According to r²SCAN, the (010) surface of AgCuCdSiSe4 in Pc has an ionization potential of 5.22 eV. According to r2SCAN+U, Li<sub>4</sub>Ni<sub>3</sub>Ti<sub>3</sub>Nb<sub>2</sub>O<sub>16</sub> in P1 has a density of 4.35 g/cm³ and an energy above competing phases of 33 meV/atom. At the r²SCAN level, the (13-41) surface plane of Ba<sub>4</sub>RuO<sub>6</sub> in R-3c (remark: may be polar) shows a surface energy of 0.83 J/m². According to HSE06 with independent particles, at long wavelengths, wurtzite zinc telluride in P6<sub>3</sub>mc (wavelength: 248) has a long-wave refractive index by independent particles on HSE06's bands of 2.63 and a long-wave birefringence by independent particles on HSE06's bands of 0.026. In experiments on ZnTe (cubic, F-43m), the refractive index is 2.99 (at 633 nm). At the r²SCAN level, Heusler Ni<sub>2</sub>MnSi shows a volume of 11.3 Å³ per atom. According to r2SCAN, from the Fermi surface, Sc<sub>3</sub>C in C2/m has a mean plasma frequency of 2.02 eV. According to Boltzmann equation in r2SCAN, Mg2CdZn2Se5 in I-4m2 has a share of the lattice thermal conductivity that is tunnelling between modes at 300 K by the Boltzmann equation in r2SCAN of 2.00 %, a ratio of the lattice thermal conductivity in r2SCAN at 300 K in the best direction to that in the worst of 1.86, a lattice thermal conductivity in r2SCAN at 300 K in the worst direction of 4.55 W/(m K), a mean width of the phonons, as a share of their frequency, in r2SCAN at 300 K of 1.0 % and a mean lattice thermal conductivity at 300 K by the Boltzmann equation in r2SCAN of 7.17 W/(m K). At the HSE06 level, Ra2PrInSe5 in Cmc21 shows a mean mass of the heavier carrier in HSE06 of 0.84 mₑ. At the r2SCAN+rVV10 level, Cu2MgGeTe3S in Cm shows a net moment of 0.00 μB per atom. According to r2SCAN, for the best-conducting or the mean polarisation, Ca<sub>2</sub>MgPd<sub>2</sub> in Immm (remark: above a zero of ε1 at 2.38 eV that is too damped to count) has an energy of the lowest plasmon for the best-conducting or the mean polarisation of 7.43 eV. According to r²SCAN, BaNb7O9 in P4/mmm has an energy of formation of -2.52 eV per atom. According to r2SCAN+D4, ZnN<sub>2</sub>H<sub>4</sub>Te in P1 (ISPIN = 1) has a calculated band gap of 2.84 eV. According to r2SCAN, for the best-conducting or the mean polarisation, lacunar spinel GaNb<sub>4</sub>S<sub>8</sub> (remark: above a zero of ε1 at 0.52 eV that is too damped to count) has an energy of the lowest plasmon for the best-conducting or the mean polarisation of 21.03 eV. At the r²SCAN level, the (10-2) surface of InTa3O9 in P21/m shows a surface energy of 0.81 J/m². According to r²SCAN, the (112) surface plane of Li<sub>2</sub>SrAg<sub>2</sub> in I4/mmm has a surface energy of 0.55 J/m². According to r²SCAN, Ca3Fe2Zr2SiO12 in I41/acd has a net moment of 0.00 μB per atom. At the r²SCAN level, magnesium germanium arsenide in I-42d shows an electron-phonon coupling λ with 0.05 holes per atom in r2SCAN of 0.376, a logarithmic mean energy of the phonons that couple with 0.05 holes per atom in r2SCAN of 13.2 meV, a superconducting temperature by anisotropic theory with 0.05 holes per atom in r2SCAN of 0.4 K and a superconducting temperature with 0.05 holes per atom in r2SCAN of 0.3 K. According to r²SCAN, Ti<sub>4</sub>In<sub>3</sub> in I4/mmm has a net moment of 0.00 μB per atom. At the r²SCAN level, La<sub>2</sub>PdAl<sub>4</sub>Ge<sub>2</sub> in I4/mmm shows a resistivity at 300 K of 44.7 μΩ cm. According to HSE06, of the electrons alone, at long wavelengths, Ba2NiWO6 in Fm-3m has a refractive index of 2.123 and a birefringence of 0.000. According to r²SCAN, Zr<sub>5</sub>N<sub>2</sub> in C2/c has a phonon-limited resistivity at 300 K along the best direction in r2SCAN of 81.65 μΩ cm. According to HSE06+D3, SnAs<sub>4</sub>S<sub>7</sub> in P-3m1 has a calculated least direct gap of 0.81 eV, a density of 4.49 g/cm³ and an energy above competing phases of 134 meV/atom. According to r²SCAN, the (041) surface plane of ThSc<sub>4</sub> in Cmmm has a work function of 3.30 eV. At the r²SCAN level, Ho<sub>2</sub>Ni<sub>5</sub>B<sub>4</sub> in C2/m (remark: 4f levels left out) shows a calculated band gap of 0.00 eV. At the r2SCAN+U level, Ba<sub>3</sub>Mn<sub>2</sub>TiO<sub>9</sub> in R-3m shows a volume of 13.3 Å³ per atom. According to r²SCAN, the (10-11) surface of Zr5Si3N in P63/mcm has a surface energy of 2.02 J/m². According to PBEsol, Sc<sub>3</sub>GaN<sub>2</sub> in P6<sub>3</sub>/mmc has a resistivity at 300 K of a square wire 8 nm wide of 32.1 μΩ cm. At the r²SCAN level, In<sub>3</sub>GaO<sub>6</sub> in R-3 shows an electronic permittivity by r2SCAN of 4.23. At the r2SCAN+rVV10 level, ScPtGe in Pnma shows a density of 10.07 g/cm³, an energy above competing phases of -87 meV/atom, a cohesive energy of 5.95 eV/atom and a states at Fermi level of 0.36 per eV per atom. According to r²SCAN, the (110) surface of BaH(OH) in P4/nmm has a surface energy of 0.44 J/m². According to G0W0 with spin-orbit coupling, chalcopyrite cadmium silicon phosphide has a calculated band gap of 2.10 eV. When it is measured, the band gap is 2.15 eV (chalcopyrite). At the r²SCAN level, the (100) surface of Ca2Pt3Sn5 in Cmc21 shows a work function of 4.08 eV.